First-principles data

rSCAN predicts that wurtzite beryllium sulfide (space group P6$_3$mc, #186) (remark: doubtful: it includes the strain energy of another functional's geometry) has a formation energy of -1.25 eV/atom. Experimentally, BeS (F-43m) has a formation enthalpy of -55.8 kcal/mol (298 K).
r2SCAN meta-GGA predicts that MoTiPb₂O₆ (space group Fm3̄m, no. 225) (remark: doubtful: it includes the strain energy of another functional's geometry) has a formation energy of -2.17 eV/atom.
r2SCAN meta-GGA gives cubic CaFe$_4$Sb$_{12}$ (space group Im$\bar{3}$, #204) (remark: doubtful: it includes the strain energy of another functional's geometry) a formation energy of -0.07 eV/atom.
DFT (PBE) gives tetragonal NbRu (space group P4/mmm, #123) (remark: doubtful: it includes the strain energy of another functional's geometry) a formation energy of -0.19 eV/atom.
SevenNet-0 (machine-learned potential) predicts that orthorhombic InB$_3$N$_4$ (space group Pmm2, #25) (remark: doubtful: it includes the strain energy of another functional's geometry) has a formation energy of -0.20 eV/atom.
revPBE+D3(BJ) gives rhombohedral LuGa$_2$AlSe$_6$ (space group R3, #146) (remark: doubtful: it includes the strain energy of another functional's geometry) a formation energy of -0.81 eV/atom.
PBE+U gives Ba3Ti4Mn2O15 (space group C2/m) a formation energy of -3.07 eV/atom.
DFT (PBE) predicts that trigonal Au$_3$Bi$_2$ (space group P$\bar{3}$m1, #164) (remark: doubtful: it includes the strain energy of another functional's geometry) has a formation energy of 0.06 eV/atom.
SevenNet-l3i5 (machine-learned potential) gives Al3V3N8 (space group Pm) a formation energy of -0.87 eV/atom.
DFT-LDA predicts that trigonal SbTaAs$_2$Cl$_2$ (space group P3m1, #156) (remark: doubtful: it includes the strain energy of another functional's geometry) has a formation energy of -0.41 eV/atom.
PET-OMat-S (machine-learned potential) predicts that trigonal Mg$_4$Sn$_3$SiAs$_8$ (space group P3m1, #156) has a formation energy of -0.23 eV/atom.
PET-OMat-S (machine-learned potential) predicts that hexagonal Ge$_3$Si$_3$N$_8$ (space group P$\bar{6}$, #174) has a formation energy of -0.62 eV/atom.
DFT-LDA predicts that tetragonal hafnium titanate (space group I4$_1$/amd, #141) has a formation energy of -3.65 eV/atom. In experiments on HfTiO4 (orthorhombic alpha-PbO2 type, disordered, Pbcn), the formation enthalpy is -2034 kJ/mol (powder, 298 K, oxide-melt solution calorimetry with tabulated oxide enthalpies).
DFT (PBE) predicts that Sn8S2Se3Te3 (space group Pmm2) has a formation energy of -0.34 eV/atom.
PBE+D3(BJ) predicts that rhombohedral RuBiO$_3$ (space group R$\bar{3}$, #148) has a formation energy of -0.88 eV/atom.
PET-OMat-S (machine-learned potential) gives Mg10LiPb (space group P-62m) a formation energy of -0.02 eV/atom.
r2SCAN meta-GGA predicts that B2 HfRu (space group Pm-3m) has a formation energy of -0.90 eV/atom. Experimentally, it has a formation enthalpy of -184 kJ/mol (by calorimetry).
MACE-MPA-0 (machine-learned potential) gives LaSn2 (space group Cmmm) a formation energy of -0.68 eV/atom.
r2SCAN meta-GGA gives CoPt2Ni3Si6 (space group P4mm) (remark: doubtful: it includes the strain energy of another functional's geometry) a formation energy of -0.41 eV/atom.
PBE+D3 predicts that rhombohedral lanthanum aluminate (space group R$\bar{3}$c, #167) (remark: doubtful: it includes the strain energy of another functional's geometry) has a formation energy of -3.33 eV/atom. As measured, it has a formation enthalpy of -3588 kJ/mol for La2Al2O6 (298 K).
WC predicts that trigonal Cd$_3$Be$_3$SSe$_5$ (space group P3m1, #156) has a formation energy of -0.57 eV/atom.
vdW-DF-cx gives trigonal Mn$_3$Co$_2$Ni (space group P$\bar{3}$m1, #164) (remark: doubtful: it includes the strain energy of another functional's geometry) a formation energy of 0.05 eV/atom.
r2SCAN meta-GGA gives rutile germanium dioxide (space group P4$_2$/mnm, #136) (remark: doubtful: it includes the strain energy of another functional's geometry) a formation energy of -1.86 eV/atom. When GeO2 (P42/mnm) is measured, the formation enthalpy is -580.2 kJ/mol (crII, 298.15 K).
PET-OMat-S (machine-learned potential) gives cubic TiMoCoNi (space group F$\bar{4}$3m, #216) a formation energy of -0.05 eV/atom.